crystal & space group & system & theory & remark & result & observed \\
\hline
SbTe & P-3m1 & - & PET-OMat-S (machine-learned potential) & - & atomic volume 34.6 A^3/atom & - \\
vacancy-ordered double perovskite Rb$_{2}$ZrCl$_{6}$ & - & - & PET-OMat-S (machine-learned potential) & - & atomic volume 31.7 A^3/atom & volume 29.29 Å³/atom (diffraction) \\
tetragonal TaPO$_{5}$ & P4/nmm & - & r²SCAN & - & C44 53.80 GPa; Poisson's ratio ν$_{H}$ in the Hill approximation 0.279; isotropic aggregate V$_{P}$ 6.513 km s⁻¹; aggregate shear-wave velocity V$_{S}$ 3.606 km s⁻¹; elastic-constant Debye temperature T$_{D}$ 524.0 K & - \\
gamma-MoC & P-6m2 & - & AM05 & - & DOS within ~0.2 eV of E$_{F}$ 0.216 states/eV per atom; mean carrier speed at the Fermi energy 5.540 10⁵ m/s & - \\
orthorhombic zirconium platinum silicide (ZrPtSi$_{2}$) & Pmn2$_{1}$ & (100) surface plane, 6.1 Å thick & WC & - & calculated VBM–CBM gap 0.00 eV & - \\
monoclinic BiSb$_{5}$Te$_{9}$ & Cm & freestanding sheet, number of layers: 2 & PBE+D3(BJ) & - & IP 4.72 eV & - \\
rhombohedral InSbSeTe$_{2}$ & R3m & freestanding sheet, 1L & r²SCAN & doubtful & CBM depth below vacuum 4.23 eV & - \\
Li5SbO5 & C2/m & neutral H interstitial, 44-atom cell, from the pure elements & GGA-PBEsol & - & formation energy 1.74 eV & - \\
HfZrNbN3 & C2 & Ta substituting for Zr, 1 in 5 & PET-MAD-S 1.6 (machine-learned potential) & - & energy of substitution 1.65 eV & - \\
tetragonal YSiGeTaO$_{8}$ & I$\bar{4}$ & - & GGA-PBEsol & - & formation energy per atom -2.78 eV/atom & - \\
t-Te & - & Bi$_{\mathrm{Te}}$, 1 in every 27 substituted & GGA-PBE & doubtful & energy of substitution -0.11 eV & - \\
Al6P2As3Sb & Cm & - & r²SCAN & - & atomic volume 23.0 A^3/atom & - \\
cubic Ge$_{3}$N$_{4}$ & I$\bar{4}$3d & Ge$_{\mathrm{i}}^{0}$, N-rich environment, 28 atoms per supercell & GGA-PBE & - & formation energy 7.27 eV & - \\
pyrochlore Cd$_{2}$Sb$_{2}$O$_{7}$ & - & V$_{\mathrm{Sb}}^{0}$, 44-atom simulation cell, with respect to the elemental phases & PBEsol+D3(BJ) & doubtful: it includes the strain energy of another functional's geometry & formation energy 11.52 eV & - \\
tungsten molybdenum sulfide (WMoS$_{4}$) & - & V$_{\mathrm{Mo}}^{0}$ in a sheet, 36-atom simulation cell & GGA-PBE & - & CBM depth below vacuum 5.44 eV & - \\
cubic cadmium hydride (CdH$_{2}$) & Fm$\bar{3}$m & (111) surface plane, 14.6 Å thick & PET-OMat-S (machine-learned potential) & doubtful: the cells may differ in a second way, such as a distortion that only some of them made, so their differences needn't come from the stated change & surface energy σ -0.03 J m-2 & - \\